DFT results

DFT-PBEsol predicts that MoPd2 [R-3m] has a volume per atom of 14.7 A^3/atom.

DFT-PBEsol gives Co$_{2}$Ni$_{2}$GeTi [P4mm] a volume per atom of 11.9 A^3/atom.

In experiments on NbIr3 (Pm-3m) at ambient pressure, the volume is 14.72 Å³/atom (diffraction). TM predicts that NbIr3 [Pm-3m] (at 2 GPa) has a volume per atom of 14.6 A^3/atom.

DFT-PBEsol gives Ta$_{2}$TiW$_{3}$ [Cmmm] a volume per atom of 16.2 A^3/atom.

DFT-r2SCAN gives SrIn4 [I4/mmm] a volume per atom of 29.2 A^3/atom.

DFT-PBEsol gives CaRhF$_{6}$ [R$\bar{3}$] a volume per atom of 15.4 A^3/atom.

EAM (force field) gives ZrCuAl [Imma] a volume per atom of 16.4 A^3/atom.

DFT-HSE06 gives Rb$_{3}$K$_{3}$OS$_{2}$ [Fmm2] a volume per atom of 29.8 A^3/atom.

PET-OMat-S (machine-learned potential) gives Ce$_{2}$N$_{2}$Se [P$\bar{3}$m1] a volume per atom of 18.8 A^3/atom.

In experiments on unstrained AuCu (P4/mmm), the volume is 14.39 Å³/atom (diffraction). DFT-HSE06 gives L10 AuCu [P4/mmm] (-1% uniaxial strain along [110]) a volume per atom of 14.8 A^3/atom.

MACE-MPA-0 (machine-learned potential) predicts that Sc6CuAuIn4 [I4/mmm] (+1.5% biaxial strain in the (001) plane) has a volume per atom of 21.5 A^3/atom.

DFT-r2SCAN gives Li$_{3}$PSe$_{4}$ [Pmn2$_{1}$] (3 GPa) a volume per atom of 21.2 A^3/atom.

r2SCAN+D3(BJ) gives Na$_{2}$Ca$_{2}$AsP [P$\bar{4}$m2] a volume per atom of 26.1 A^3/atom.

vdW-DF-C09 gives InGaZnO$_{4}$ [R3m] (-1% isotropic strain within the (0001) plane) a volume per atom of 11.8 A^3/atom.

MACE-MPA-0 (machine-learned potential) predicts that TlTeS [P1] has a volume per atom of 33.3 A^3/atom.

DFT-PBEsol gives B$_{5}$PAs$_{2}$Sb$_{2}$ [Imm2] a volume per atom of 14.7 A^3/atom.